Computed values

1. ordered Cd₀.₅Zn₀.₅S (space group P3m1): PBEsol theoretical band gap 1.32 eV
2. PbNb2O6 (space group R3): HSE06@PBE theoretical band gap 4.52 eV
3. KH₂PO₃Te (space group Cm): LDA theoretical band gap 2.83 eV
4. ordered MoS₀.₇₅Se₁.₂₅ (space group P3m1), 15% unlike-species pairs, P3m1 ordering: HSE06@PBE theoretical band gap 0.94 eV
5. ordered Sn₀.₅Ge₀.₅O₂ (space group Pmn2₁), uniaxially strained by -2% along [100]: PBE0@PBE theoretical band gap 3.67 eV
6. InAlP2 (space group P-6m2): PBE+D3(BJ) theoretical band gap 0.00 eV [experimental value: In0.5Al0.5P (zincblende random alloy, F-43m): smallest direct gap = 2.6 eV (film, low-temperature optical absorption)]
7. inverse perovskite La₃InN, pressurized to 1 GPa: PBE+D3 theoretical band gap 0.00 eV
8. Ni₂Zn₃Si (space group Fd3̄m), pressurized to 3 GPa: PBE theoretical band gap 0.00 eV
9. CaMg₂PBi (space group P3m1): revPBE+SOC theoretical band gap 0.18 eV
10. ordered GaP₀.₅As₀.₅ (space group P3m1), (0001) in-plane biaxial strain of +4.5%: LDA theoretical band gap 0.24 eV [experimental value: unstrained GaP0.5As0.5 (alloy, F-43m): band gap = 2.0 eV (300 K)]
11. silver copper sulfide (AgCuS) (space group Cmcm), (010) in-plane biaxial strain of -2.4%: WC theoretical band gap 0.00 eV [experimental value: unstrained AgCuS (room-temperature orthorhombic (beta), Cmc21): band gap = 0.9 eV (optical diffuse reflectance)]
12. Zr3Ge3N8 (space group R3): PBE theoretical band gap 2.28 eV
13. MoSeTe (space group P6̄m2), [112̄0], [11̄00] shear strain component = +3.6%: rev-vdW-DF2 theoretical band gap 0.24 eV
14. wurtzite indium(III) nitride, [0001], [11̄00] shear strain component = +1.2%: PBEsol theoretical band gap 0.00 eV [experimental value: unstrained InN (wurtzite, P63mc): band gap = 0.7 eV (298 K, approximate)]
15. Ge3Si (space group P63mc): HSE06 theoretical band gap 0.81 eV
16. RuPBr (space group P6̄m2): rVV10 theoretical band gap 0.00 eV